Calculated properties

According to DFT (r2SCAN), TiIrPt2 in P4/mmm has a formation energy of -0.9 eV per atom. According to hybrid DFT (HSE06), Sn2PbSi5 in P-42m (-1.5% uniaxial strain along [001]) (remark: without LO-TO splitting) has an ω_max(Γ) of 438 cm-1. At the MS0 level, FeIr7 in Fm-3m (remark: not the ground state) shows an average volume per atom of 14 Å3/atom. According to N12, chalcopyrite AgAlS2 has an average volume per atom of 21 Å3/atom. Measurements on it find a volume of 20.80 Å³/atom (diffraction). According to hybrid DFT (HSE06), Al2Se3 in Imm2 has a theoretical VBM–CBM gap of 2.5 eV. Measurements on Al2Se3 (α) find a band gap of 3.1 eV. At the DFT (r2SCAN) level, W2IrPt in Pmmm shows a density of states within about 0.2 eV of the Fermi energy of 0.530 states/eV per atom, an average Fermi velocity of 5.007 10⁵ m/s, a Drude plasma energy ħω_p averaged over directions of 5.847 eV and a direction-averaged ρλ of 9.837 10⁻¹⁶ Ω m². According to DFT (LDA), Ga2SeS in R3m (+1% uniaxial strain along [1-100]) has a theoretical VBM–CBM gap of 0.8 eV. According to optB88-vdW, Ca5Se4Te in I4/m has a formation energy of -2.1 eV per atom.